{"compound": "rhombohedral calcium hafnate (CaHfO3)", "space_group": "R-3", "method": "AM05", "remark": "doubtful: it includes the strain energy of another functional's geometry", "formation energy [eV atom⁻¹]": -3.45, "experiment": "CaHfO3 (Pnma): formation enthalpy = -433 kcal/mol (298 K)"}
{"compound": "orthorhombic Mg2PtPd3", "space_group": "Cmmm", "method": "r2SCAN+SOC", "remark": "doubtful: it includes the strain energy of another functional's geometry", "formation energy [eV atom⁻¹]": -0.58}
{"compound": "cubic Sc2RhZn", "space_group": "Fm-3m", "method": "optB86b-vdW", "remark": "doubtful: it includes the strain energy of another functional's geometry", "formation energy [eV atom⁻¹]": -0.68}
{"compound": "monoclinic Ag8CuSn2", "space_group": "C2/m", "method": "r²SCAN", "formation energy [eV atom⁻¹]": 0.05}
{"compound": "cubic PtSbAs", "space_group": "P213", "method": "PET-MAD-S 1.6 (machine-learned potential)", "formation energy [eV atom⁻¹]": -0.54}
{"compound": "monoclinic LaTl5S4", "space_group": "C2/m", "method": "r²SCAN", "formation energy [eV atom⁻¹]": -0.97}
{"compound": "orthorhombic Ti2NbSi6", "space_group": "C222", "method": "HSE", "remark": "doubtful: it includes the strain energy of another functional's geometry", "formation energy [eV atom⁻¹]": -0.60}
{"compound": "Ru4Pd4Sb3As", "space_group": "P-43m", "method": "MS-B86bl", "formation energy [eV atom⁻¹]": -0.11}
{"compound": "hexagonal SrCuAs", "space_group": "P-6m2", "method": "r2SCAN+SOC", "formation energy [eV atom⁻¹]": -0.92}
{"compound": "tetragonal Sc4ZrTaCo6", "space_group": "I4/mmm", "method": "HSE", "formation energy [eV atom⁻¹]": -0.48}
{"compound": "YHfPt4Ga2", "space_group": "P-6m2", "method": "PET-OMat-S (machine-learned potential)", "formation energy [eV atom⁻¹]": -1.01}
{"compound": "trigonal Ge3Si2C", "space_group": "P3m1", "method": "HSE", "remark": "doubtful: it includes the strain energy of another functional's geometry", "formation energy [eV atom⁻¹]": 0.43}
{"compound": "Ti4Ta3NbTe4", "space_group": "I4mm", "method": "TM", "remark": "doubtful: it includes the strain energy of another functional's geometry", "formation energy [eV atom⁻¹]": -0.51}
{"compound": "tetragonal chromium monosilicide (CrSi)", "space_group": "P4/nmm", "method": "GGA-PBEsol", "formation energy [eV atom⁻¹]": -0.37, "experiment": "CrSi (P213): formation enthalpy = -60.41 kJ/mol (298.15 K)"}
{"compound": "trigonal RbK3Na2As2", "space_group": "P3m1", "method": "DFT-LDA", "remark": "doubtful: it includes the strain energy of another functional's geometry", "formation energy [eV atom⁻¹]": -0.40}
{"compound": "Pt7ZnCu", "space_group": "P312", "method": "SOGGA11", "formation energy [eV atom⁻¹]": -0.21}
{"compound": "tetragonal Ca2Ir4ZnGa3", "space_group": "P-4m2", "method": "r2SCAN-L", "remark": "doubtful: it includes the strain energy of another functional's geometry", "formation energy [eV atom⁻¹]": -0.59}
{"compound": "monoclinic Ge2SnF8", "space_group": "C2/m", "method": "HSE", "remark": "doubtful: it includes the strain energy of another functional's geometry", "formation energy [eV atom⁻¹]": -2.30}
{"compound": "orthorhombic Cd3STe2", "space_group": "Imm2", "method": "GGA-PBEsol", "formation energy [eV atom⁻¹]": -0.44}
{"compound": "monoclinic Pd4CuSn", "space_group": "C2/m", "method": "r2SCAN+SOC", "remark": "doubtful: it includes the strain energy of another functional's geometry", "formation energy [eV atom⁻¹]": -0.33}
{"compound": "CoNi3Cu3", "space_group": "Imm2", "method": "r²SCAN", "formation energy [eV atom⁻¹]": 0.07}
{"compound": "Al2Se3", "space_group": "P3m1", "system": "sheet, 1 layer", "method": "rVV10", "formation energy [eV atom⁻¹]": -0.75}
{"compound": "monoclinic Ta2Re4W", "space_group": "C2/m", "method": "GGA-PBEsol", "formation energy [eV atom⁻¹]": -0.08}
{"compound": "Hf3ZnO", "space_group": "Cmcm", "method": "GGA-PBEsol", "formation energy [eV atom⁻¹]": -1.19}
{"compound": "orthorhombic Ga3AlSbAs3", "space_group": "Amm2", "method": "r²SCAN", "formation energy [eV atom⁻¹]": -0.39}
{"compound": "Ga3TeSeS", "space_group": "Cm", "system": "sheet, 1 layer", "method": "rVV10", "formation energy [eV atom⁻¹]": -0.45}
{"compound": "rhombohedral In3Ga4P7", "space_group": "R3m", "method": "r²SCAN", "formation energy [eV atom⁻¹]": -0.42}
{"compound": "tetragonal magnesium molybdate (MgMoO4)", "space_group": "P4/nbm", "method": "r²SCAN", "formation energy [eV atom⁻¹]": -2.43, "experiment": "MgMoO4 (C2/m): formation enthalpy = -1400 kJ/mol (298 K, Kubaschewski's thermochemical tables)"}
{"compound": "rhombohedral CdInSbS", "space_group": "R3m", "method": "DFT-LDA", "remark": "doubtful: it includes the strain energy of another functional's geometry", "formation energy [eV atom⁻¹]": -0.30}
{"compound": "orthorhombic BaSr3SeTe3", "space_group": "Amm2", "method": "r²SCAN", "formation energy [eV atom⁻¹]": -2.12}
{"compound": "Sc2Ti2CBi2", "space_group": "I4/mmm", "method": "GGA-PBEsol", "formation energy [eV atom⁻¹]": -0.69}
{"compound": "tetragonal MgSc2Au2", "space_group": "P4/mbm", "method": "GGA-PBEsol", "formation energy [eV atom⁻¹]": -0.71}